First-principles data

Ga<sub>3</sub>InSe<sub>4</sub> (space group P3m1, No. 156) was studied in PET-OMat-S+D3(BJ) (machine-learned potential), where its heat of formation equals -0.5 eV atom⁻¹. CrIP (space group P-6m2, No. 187) (using the MoPI cell parameters) was studied in r2SCAN+rVV10, where its calculated band-gap energy equals 0.0 eV. Within EAM (force field), Co<sub>3</sub>Cu<sub>3</sub>Ni<sub>4</sub> (space group P3m1, No. 156) (under biaxial strain of +2% in the (0001) plane, other dimensions fixed) is found to have a strain energy per atom of 10.18 meV per atom and a mean in-plane stress σ<sub>∥</sub> (positive = tensile) of 6.786 GPa. AgCuInSn (space group Pm, No. 6) was studied in PET-MAD-S 1.6 (machine-learned potential), where its shear modulus (VRH average) equals 12.11 GPa, its VRH Young's modulus equals 34.21 GPa, its Poisson's ratio (Voigt–Reuss–Hill average) equals 0.412, its polycrystalline longitudinal elastic wave velocity v<sub>l</sub> equals 3.123 km/s, its S-wave velocity of the polycrystalline material equals 1.206 km/s and its Debye temperature Θ<sub>D</sub> from the average sound velocity equals 149.5 K. Ni2Si (space group Pnma) (-0.5% uniaxial strain along [001]) was studied in PBEsol, where its lattice parameter a equals 4.925 Å, its b-axis lattice constant equals 3.705 Å, its cell length c equals 6.973 Å, its density equals 7.593 g/cc, its average nearest-neighbor distance ⟨d<sub>NN</sub>⟩ equals 2.298 Å and its distance from nickel to the closest atom in its first coordination shell equals 2.285 Å. Measurements on Ni2Si (Pnma) find a = 4.99, b = 3.72, c = 7.06 Å (diffraction, on the paper's own axes). Measurements on unstrained Ni2Si (orthorhombic, Pnma) find a density of 7.4 g/cm³ (298 K). Within RPBE, Fe5Co4Ni (space group P4/mmm) is found to have a net magnetic moment μ of 2.2 μ_B/atom. Experimentally, Fe5Co4Ni (alloy, Im-3m) has a saturation moment per atom of 2.126 μB (300 K, VSM saturation at room temperature). Within PBEsol, TlGaPAs (space group Pmm2) (+1.5% biaxial strain in the (001) plane, other dimensions held) is found to have an average nearest-neighbor distance ⟨d<sub>NN</sub>⟩ of 2.492 Å, a distance from thallium to the closest atom in its first coordination shell of 2.612 Å and a longest Tl–X distance (X = first-shell neighbor) of 2.674 Å. Within HSE06@PBE, FHSr (space group F-43m, No. 216) is found to have a calculated band-gap energy of 5.8 eV.